Computed values

Q: What does DFT-r2SCAN give for TiFeAs (Pnma)?
A: The formation energy from the elements is -0.67 eV per atom.

Task: estimate the a cell of disordered spins (PBE+U) result for Gd2Sc2OsCl4 (Cc) (transition: Néel).
Answer: energy of the spin-disordered state relative to the magnetically ordered state 5 meV per spin, local magnetic moment ratio m_disordered/m_ordered 100 % and pressure change on spin disordering 0.0 GPa

Q: What does DFT-r2SCAN give for Tl2Au4S3 (Pmmn)?
A: The formation energy from the elements is -0.31 eV per atom.

Q: What does DFT-HSE06 give for MoSi2O5(AsO4) (Ccc2)?
A: The magnetic moment per atom is 0.00 μB/atom.

Q: What does diffusion Monte Carlo on cohesion (with LDA's fixed nodes) give for Sc2Se3 (Fddd)?
A: The E_coh (DMC) is 4.99 eV per atom.
In experiments on it, the cohesive energy is 4.91 eV per atom (heats of formation).

Task: estimate the DFT-r2SCAN result for lithium niobate (Ama2).
Answer: computed direct band gap 4.79 eV
Experimentally, LiNbO3 (R3c) has a smallest direct gap of 3.8 eV (single crystal, optical absorption).

Q: What does r2SCAN+rVV10 give for Lu2PdSe4 (P21/c) (no spin)?
A: The formation energy from the elements is -1.51 eV per atom.

Task: estimate the r2SCAN+D4 result for TaTeSe (P3m1).
Answer: average volume per atom 25.0 Å³/atom

Task: estimate the DFT-r2SCAN result for ReNF (P21/c).
Answer: average volume per atom 12.1 Å³/atom

Q: What does DFT-r2SCAN give for EuSO4 (I-42m)?
A: The maximum atomic magnetic moment μ_max is 6.81 Bohr magnetons, the saturation magnetization is 0.96 T and the FM stabilisation energy against the most favourable competing order is 0.7 meV per magnetic atom.

Task: estimate the HSE06+D3 result for Mo2(OH)Cl5 (Pm).
Answer: average volume per atom 20.6 Å³/atom

Task: estimate the DFT-r2SCAN result for yttrium scandium aluminum garnet (Ia-3d).
Answer: density 4.46 g/cm^3, energy relative to competing phases -14 meV per atom and cohesion energy 6.97 eV per atom

Q: What does DFT-r2SCAN give for V3PS3 (P63/m)?
A: The average volume per atom is 17.5 Å³/atom.

Task: estimate the DFT-HSE06 result for PdF4 (Pna21).
Answer: computed energy gap 3.04 eV

Q: What does DFT-r2SCAN give for CsHf2Se6 (Immm)?
A: The average volume per atom is 26.5 Å³/atom.

Task: estimate the DFT-PBEsol result for Li5Cu9S9 (P3m1).
Answer: magnetic moment per atom 0.00 μB/atom

Q: What does DFT-PBE give for ordered Cs0.75Na0.25Pb (Cmcm)?
A: The density is 5.54 g/cm^3, the energy relative to competing phases is -18 meV per atom and the cohesion energy is 2.13 eV per atom.

Q: What does DFT-r2SCAN give for lithium periodate (I41/a)?
A: The average volume per atom is 12.4 Å³/atom.
Experiment gives LiIO4 (P21/c) a volume of 14.40 Å³/atom (diffraction).

Task: estimate the DFT-r2SCAN result for RbTaAs2 (R-3m).
Answer: B_0 54 GPa

Q: What does r2SCAN+rVV10 give for Rb7O2F3 (C2/m) (without spin polarization)?
A: The average volume per atom is 24.8 Å³/atom.

Q: What does DFT-PBE give for Lu4O4SeS (C2/c)?
A: The density is 9.01 g/cm^3 and the cohesion energy is 6.54 eV per atom.

Task: estimate the DFT-HSE06 result for SrAlSiH (P3m1).
Answer: average volume per atom 19.0 Å³/atom

Task: estimate the DFT-r2SCAN result for LuOs3Be2 (P6/mmm) (without spin polarization).
Answer: G-modulus 77 GPa and Young's modulus E 207 GPa

Task: estimate the DFT-r2SCAN result for α-tantalum hemicarbide.
Answer: formation energy from the elements -0.70 eV per atom
Measurements on it find a formation enthalpy of -202.92 kJ/mol (298 K).